{"formula": "WS3", "sg": "No. 113", "case": "at 2 GPa", "xc": "PBE+D3(BJ)", "calculated smallest direct gap [eV]": 0.504}
{"formula": "Cu2O", "sg": "No. 224", "case": "+6.75% shear strain between [001] and [110]", "experiment": "unstrained Cu2O (cuprite, simple cubic, Pn-3m): band gap 2.12 eV (300 K, time-resolved two-photon photoemission)", "xc": "GLLB-SC", "calculated smallest direct gap [eV]": 0.925}
{"formula": "NbW2ReSe8", "sg": "Pmm2", "case": "on the lattice of NbW2ReS8", "xc": "HSEsol", "calculated smallest direct gap [eV]": 1.370}
{"formula": "ordered MgS0.5Te0.5", "sg": "No. 156", "xc": "mBJ", "calculated smallest direct gap [eV]": 2.703}
{"formula": "Cu2SrO2", "sg": "No. 141", "case": "+2% biaxial strain in the (110) plane", "experiment": "unstrained Cu2SrO2 (tetragonal, I41/amd): band gap 3.3 eV (direct)", "xc": "DFT-PBEsol", "calculated smallest direct gap [eV]": 1.596}
{"formula": "monoclinic ZrO2", "experiment": "smallest direct gap 5.3 eV (monoclinic, electron energy loss spectroscopy)", "xc": "DFT-PBE", "calculated smallest direct gap [eV]": 3.721}
{"formula": "HfSi5N8", "sg": "No. 82", "case": "on the lattice of GeSi5N8", "xc": "GFN1-xTB (tight binding)", "calculated smallest direct gap [eV]": 2.113}
{"formula": "vacancy-ordered double perovskite PtCs2Cl6", "experiment": "optical gap 2.16 eV (powder)", "xc": "HSE06@PBE", "calculated smallest direct gap [eV]": 3.377}
{"formula": "Al4GaInN6", "sg": "No. 156", "case": "+1.5% biaxial strain in the (0001) plane", "xc": "GLLB-SC", "calculated smallest direct gap [eV]": 2.795}
{"formula": "ZrSiC2", "sg": "P63mc", "case": "+3% biaxial strain in the (0001) plane", "xc": "DFT (LDA)", "calculated smallest direct gap [eV]": 0.962}
{"formula": "BiBaO2Br", "sg": "No. 107", "case": "+2% uniaxial strain along [110]", "xc": "HSE06@PBE", "calculated smallest direct gap [eV]": 3.606}
{"formula": "Mg2SiO4", "sg": "No. 139", "experiment": "Mg2SiO4 (forsterite, Pnma): band gap 8.8 eV (298 K, approximate value)", "xc": "HSE06@PBE", "calculated smallest direct gap [eV]": 5.982}